Computed values

Formula & Symmetry & Case & Method & Volume [Å³/atom] & lab value \\
\hline
trigonal tellurium & - & - & PBE+D3(BJ) & 32 & volume = 33.99 Å³/atom (diffraction) \\
chromium(III) oxide (Cr2O3) & R-3c, No. 167 & (0001) plane strained biaxially by -0.5% & PET-OMat-S (machine-learned potential) & 10 & unstrained Cr2O3 (R-3c): volume = 9.64 Å³/atom (diffraction) \\
MgPt2 & Fd-3m, No. 227 & - & PET-OMAD-S (machine-learned potential) & 17 & - \\
GeO7Sc2Sn & Cm, No. 8 & - & MACE-MPA-0 (machine-learned potential) & 14 & - \\
GeSiTi & P2, No. 3 & at a pressure of 8 GPa & MACE-MPA-0 (machine-learned potential) & 14 & - \\
WC-type NbN & P-6m2 & - & r²SCAN & 11 & volume = 10.44 Å³/atom (diffraction) \\
rock-salt silver chloride & Fm-3m, No. 225 & - & GGA-PBEsol & 20 & volume = 21.33 Å³/atom (diffraction) \\
GeSiC2 & P-6m2 & - & LDA & 15 & - \\
ordered In0.5Al0.5P0.5As0.5 & Pmm2, No. 25 & -0.5% [001] uniaxial strain & PET-OMAD-S (machine-learned potential) & 24 & - \\
GaP6Sb & R3m, No. 160 & (0001) plane strained biaxially by -2% & PET-OMAD-S (machine-learned potential) & 19 & - \\
SSe3TiW & P3m1, No. 156 & (0001) plane strained biaxially by +2% & GFN1-xTB (tight binding) & 19 & - \\
Cd2HgSTe2 & Imm2, No. 44 & - & Stillinger-Weber (force field) & 31 & - \\
B2 TiRu & Pm-3m & at 3 GPa & GGA-PBE & 15 & TiRu (Pm-3m) at ambient pressure: volume = 14.42 Å³/atom (diffraction) \\
TaSnSe4 & P-3m1 & +1.5% biaxial strain in the (0001) plane & optB88-vdW & 26 & - \\
InN2Tl & P3m1, No. 156 & (10-10) plane strained biaxially by -1% & GGA-PBEsol & 16 & - \\
LuNi2B2C & I4/mmm & +0.5% biaxial strain in the (110) plane & PET-OMat-S (machine-learned potential) & 11 & - \\